Calculations on NbB₁₂ in Fm3̄m with DFT-LDA yield a density of states within about 0.4 eV of the Fermi energy of 0.148 states/eV per atom. With TASK, we obtain for Bi₂CuAuO₂Se₂ in P4̄m2 a calculated direct gap E_g,dir of 0.939 eV. With DFT (PBEsol), we obtain for Mg₂TeSe₅ in C2/c a density of states within about 0.4 eV of the Fermi energy of 0.213 states/eV per atom. With DFT (PBEsol), we obtain for WLi₄O₅ in I4 a V/N of 9 Å3/atom. With DFT (PBEsol), we obtain for Ti₂PtCoSi₄ in Pm a density of states within about 0.2 eV of the Fermi energy of 0.551 states/eV per atom. Calculations on Cd₇Se₃Te₄ in R3m with revTPSS (remark: doubtful: it includes the strain energy of another functional's geometry) yield a ΔE_f of -0.4 eV/atom. With AM05, we obtain for MnHfSb2 in P-3m1 a density of states within about 0.2 eV of the Fermi energy of 0.535 states/eV per atom, a ⟨v_F⟩ of 5.029 10⁵ m/s, an electron spin polarization in an energy window around E_F of -4.17 % and a maximum atom-resolved spin moment of 3.617 μB. Calculations on FeCo2Pd in P3m1 with rMS-RPBEl yield a magnetic moment of 1.7 μB/atom. With RPA@r2SCAN, we obtain for VZnPO₆ in Cm a ΔE_f of -2.1 eV/atom. Calculations on Ta₄Sc₅S in I4/mmm with PET-OMat-S (machine-learned potential) yield a lowest zone-center optical phonon frequency (negative if imaginary) of 34.45 cm^-1. With DFT (PBEsol), we obtain for OsBa₂N₂ in I4/mmm a V/N of 22 Å3/atom. With hybrid DFT (HSE06), we obtain for AgIn4I5 in R-3m a calculated energy band gap of 1.6 eV. Calculations on GaIn₃As₄ in Amm2 with hybrid DFT (HSE06) yield a V/N of 28 Å3/atom. Calculations on Cd₄STe₃ in P4̄3m with DFT (r2SCAN) yield a mass density of 5.507 g/cc, a ⟨d_NN⟩ of 2.685 Å, a lattice parameter a of 6.388 Å and an average Cd-site bond length (4 nearest neighbors) of 2.769 Å. Experimentally, unstrained RbF (Fm-3m) has a highest zone-centre phonon of 156 cm⁻¹ (far-infrared reflection). Calculations on B1 rubidium fluoride (-1% [110] uniaxial strain) with DFT (PBEsol) (remark: without LO-TO splitting) yield an ω_max(Γ) of 151 cm^-1. Calculations on Gd4BiSbS4 in P4/mmm with hybrid DFT (HSE06) yield a magnetic moment of 2.8 μB/atom. With DFT (PBEsol), we obtain for BiLi₂RbCl₆ in R3̄ a lowest zone-center optical phonon frequency (negative if imaginary) of 45.30 cm^-1. With hybrid DFT (HSE06), we obtain for Mo2CrTiN4 in P-3m1 (remark: without LO-TO splitting) an ω_max(Γ) of 621 cm^-1. Calculations on AuPbBi in P3m1 with DFT (r2SCAN) yield a lattice parameter a of 4.482 Å, a unit-cell edge length c of 5.091 Å, a mass density of 11.50 g/cc, a ⟨d_NN⟩ of 2.863 Å, a d_min(Au–first shell) of 2.830 Å and a maximum distance from Au to its first-shell neighbors of 2.930 Å. With SOGGA11, we obtain for MnTl₂F₅ in P4/mmm (remark: doubtful: it includes the strain energy of another functional's geometry) a ΔE_f of -1.9 eV/atom. Calculations on In₆NP₄As in P3m1 with hybrid DFT (HSE06) yield a calculated energy band gap of 0.0 eV. With DFT (r2SCAN), we obtain for W2Rh2CoAl5 in P1 (Cm order) a density of states within about 0.4 eV of the Fermi energy of 0.406 states/eV per atom and an energy per atom referenced to the C2/m atomic arrangement of 2.707 meV/atom. In experiments on LiO (P63/mmc), the volume is 8.37 Å³/atom (diffraction). With DFT (r2SCAN), we obtain for dilithium peroxide in Fm3̄m a V/N of 8 Å3/atom. With hybrid DFT (HSE06), we obtain for HfAg₂S₂Se in C2/m a calculated energy band gap of 1.8 eV.